Calculated properties

formula	space group	case	experiment	theory	volume [Å3/atom]
W₂IrPt	Cmmm	-	-	r2SCAN	15
LaCuAl3	Fmm2	-	-	MS-PBEl	20
VPd	Pmma	+0.75% uniaxial strain along [100]	-	PBEsol	14
HfIr3	Pm-3m	-	volume = 15.13 Å³/atom (diffraction)	MS-B86bl	15
manganese metal	R3̄m	at a pressure of 5 GPa	Mn (I-43m) at ambient pressure: volume = 12.20 Å³/atom (diffraction)	r2SCAN	10
Au₂Al	P2₁/m	-	-	N12	17
ordered Sn₀.₅Ge₀.₂₅Si₀.₂₅	P4̄m2	(001) plane strained biaxially by -1%	-	PET-OMAD-S (machine-learned potential)	27
RbY₂AgS₄	P6̄m2	-	-	HSE06	25
barium selenite	P2₁/m	-	-	PBEsol+D3(BJ)	16
CaRhAl₄Si₂	P4/mmm	-	-	PET-OMat-S (machine-learned potential)	18
ordered Ga₀.₅Al₀.₅P	P4̄m2	(001) plane strained biaxially by +1%	-	r2SCAN	21
Ca4AsSbO	I4mm	-0.8% biaxial strain in the (100) plane	-	HSE06	24
ordered Si₀.₅Ge₀.₅	Imm2	-	-	PET-OMat-S (machine-learned potential)	23
Sc2InN3	Immm	-0.8% biaxial strain in the (010) plane	-	PET-MAD-S 1.6 (machine-learned potential)	12
KCN	Pmmn	-	-	PET-MAD-S 1.6+D3(BJ) (machine-learned potential)	22
YAg₂GaSi	Cmcm	-	-	r2SCAN	19